First-principles data

| Formula | Space group | Case | lab value | Functional | Remark | Result |
|---|---|---|---|---|---|---|
| orthorhombic Cs2TeSe2 | Cmc21 | +0.8% uniaxial strain along [010] | - | LDA | - | calculated band gap 0.67 eV |
| monoclinic In2BAlSbAs3 | Cm | - | - | MACE-MPA-0 (machine-learned potential) | - | lowest optical phonon at the zone centre (negative if imaginary) 42.46 cm⁻¹ |
| rhombohedral AgCuNiSn | R3m | - | - | PBEsol | - | lattice constant a 4.344 Å; lattice constant c 21.81 Å; density 9.752 g/cm³; mean distance to the nearest neighbour 2.566 Å |
| tetragonal Ga4AlAs5 | I-4m2 | - | - | GFN1-xTB (tight binding) | - | bulk modulus 55 GPa |
| CaCd2As2 | P-3m1 | -0.5% biaxial strain in the (0001) plane | - | SevenNet-0 (machine-learned potential) | without LO-TO splitting | highest zone-center phonon frequency 161 cm-1 |
| Ti2ZrC3 | I4/mmm | - | - | PBEsol | - | density 5.634 g/cm³; mean distance to the nearest neighbour 2.137 Å; lattice constant a 3.148 Å; lattice constant c 13.26 Å; mean distance from the Ti site to its 6 nearest neighbours 2.209 Å |
| In2GaAlN4 | P3m1 | - | - | PBE | - | lattice constant a 3.367 Å; lattice constant c 11.06 Å; density 5.846 g/cm³; mean distance to the nearest neighbour 1.992 Å; shortest distance from Al to its first shell of neighbours 1.876 Å; longest distance from Al to its first shell of neighbours 2.018 Å |
| tetragonal CdZnTe2 | P-4m2 | - | - | PBEsol+U | - | volume 30.8 Å³/atom |
| monoclinic In2ScAlN4 | Cm | - | - | WC | - | volume 14.0 Å³/atom |
| orthorhombic TiWO5 | Pmn21 | -1.2% biaxial strain in the (001) plane | - | PET-OMAD-S (machine-learned potential) | - | volume 12.9 Å³/atom |
| cubic Pb2SnTiO6 | Fm-3m | at 3 GPa | - | MACE-MPA-0 (machine-learned potential) | - | volume 13.0 Å³/atom |
| trigonal BaCa2F6 | P-3m1 | P3m1 order with 33% unlike pairs | - | PBEsol | - | volume 15.3 Å³/atom |
| hexagonal PdNi | P-6m2 | +1.5% biaxial strain in the (10-10) plane | - | AM05 | - | net magnetic moment 0.53 μB/atom |
| monoclinic WSTe | Cm | - | - | LDA | - | hole mass (harmonic mean over directions) 1.018 m_e |
| PbO | - | freestanding sheet, -0.5% biaxial strain in its plane | - | HSE06 | - | calculated smallest direct gap 3.440 eV |
| bcc Sb | - | - | Sb (R-3m): volume = 29.99 Å³/atom (78 K, diffraction) | r2SCAN | - | volume 26.8 Å³/atom |
| Sc2AlN3 | P-3m1 | +2.4% uniaxial strain along [0001], other dimensions held | - | PBE | - | mean distance to the nearest neighbour 2.191 Å; shortest distance from Al to its first shell of neighbours 2.136 Å; longest distance from Al to its first shell of neighbours 2.136 Å |
| orthorhombic CsBaBr3 | Pnma | on the lattice of CsPbBr3 | - | PBEsol | - | mean electron effective mass 0.77 m_e |
| cubic Ba2ZrSnO6 | Fm-3m | at 6 GPa | BaZr0.5Sn0.5O3 (alloy, Pm-3m) at ambient pressure: band gap = 4.2 eV (UV-vis diffuse reflectance at room temperature) | HSE06 | - | calculated smallest direct gap 6.323 eV |
| monoclinic SnGeS2Te2 | Pm | - | - | optB88-vdW | - | formation energy -0.19 eV/atom |
| hexagonal InGaSe2 | P63mc | - | - | PBE+D3(BJ) | - | mean electron effective mass 0.08 m_e |
| trigonal In2AlN3 | P-3m1 | - | - | HSE06@PBE | - | calculated smallest direct gap 1.897 eV |
| Li2ZrTeO6 | R3 | -0.8% biaxial strain in the (0001) plane | unstrained Li2ZrTeO6 (R3): volume = 10.70 Å³/atom (diffraction) | r2SCAN+D3(BJ)-ATM+SOC | - | volume 10.5 Å³/atom |
| monoclinic InGa2Al3N6 | Cm | - | - | HSE06@PBE | - | calculated band gap 3.06 eV |